{"formula": "SnGeSb4Se8", "sg": "P1", "xc": "SevenNet-l3i5+D3(BJ) (machine-learned potential)", "shear modulus (VRH average) [GPa]": 13.39, "VRH Young's modulus [GPa]": 35.16}
{"formula": "iron monoboride", "sg": "I4₁/amd, no. 141", "measured": "FeB (Pnma): ordered moment 1.1 μB (for Fe, 4 K, magnetisation)", "xc": "PBE", "electronic DOS in a window of about ±0.2 eV centered on the Fermi energy [states/eV per atom]": 0.676, "DOS spin polarization near E_F [%]": -67.70, "maximum atom-resolved spin moment [Bohr magnetons]": 1.418, "total-energy difference E − E_Pnma [meV atom⁻¹]": -8.63}
{"formula": "hafnium niobium silicide HfNb₃Si₄", "sg": "Pm, no. 6", "xc": "PET-MAD-S 1.6 (machine-learned potential)", "enthalpy of formation [eV per atom]": -0.7}
{"formula": "Zn₃Be₂S₄Se", "sg": "R3m, no. 160", "xc": "PBEsol", "computed direct band gap [eV]": 2.057}
{"formula": "body-centered cubic gold", "measured": "Au (Fm-3m): volume 16.88 Å³/atom (293 K, diffraction)", "xc": "r2SCAN", "cell volume per atom [A^3/atom]": 18}
{"formula": "lanthanum bismuth aluminum oxide LaBi₂AlO₆", "sg": "R3, no. 146", "xc": "PBEsol", "remark": "doubtful", "hole effective mass (harmonic mean over directions) [mₑ]": 2.457}
{"formula": "ordered In₀.₅Ga₀.₅S", "sg": "R3m, no. 160", "xc": "PBEsol+D3(BJ)", "remark": "doubtful", "electron band mass [mₑ]": 0.14}
{"formula": "barium iron nickel arsenide BaFe₆Ni₃As₅", "sg": "P6₃/mmc, no. 194", "xc": "PBE", "cell volume per atom [A^3/atom]": 15}